DFT results

delta-Ni2Al3 (P-3m1) | DFT (PBEsol) | volume: 13.5 Å³ per atom
rhombohedral IrCu3 (R-3m) | DFT (PBEsol) | volume: 12.3 Å³ per atom
cubic GaN | r2SCAN meta-GGA | volume: 11.4 Å³ per atom; vs measured: GaN (P63mc): volume = 11.52 Å³/atom (diffraction)
monoclinic Y4N2Te3 (C2/m) | PET-MAD-S 1.6 (machine-learned potential) | volume: 26.3 Å³ per atom
cubic BaPdGa (P2_13) | r2SCAN meta-GGA | volume: 27.3 Å³ per atom
tetragonal BaCdCr2O8 (I-4m2) | r2SCAN meta-GGA | volume: 15.4 Å³ per atom
triclinic BeZnHg3Te5 (P1) | r2SCAN meta-GGA | volume: 31.0 Å³ per atom
Sc6Zn5Sn (Cmmm) | DFT (PBEsol) | volume: 18.6 Å³ per atom
BeZnSi2As4 (I-4) | DFT (PBEsol) | volume: 20.1 Å³ per atom
rhombohedral Ti2MnCo6As6 (R-3) | r2SCAN meta-GGA | volume: 14.7 Å³ per atom
tetragonal Zr4PtSi (P4/mcc) | r2SCAN meta-GGA | volume: 19.9 Å³ per atom
Sc3Pd2Cu (P4/mmm) | DFT (PBEsol) | volume: 17.1 Å³ per atom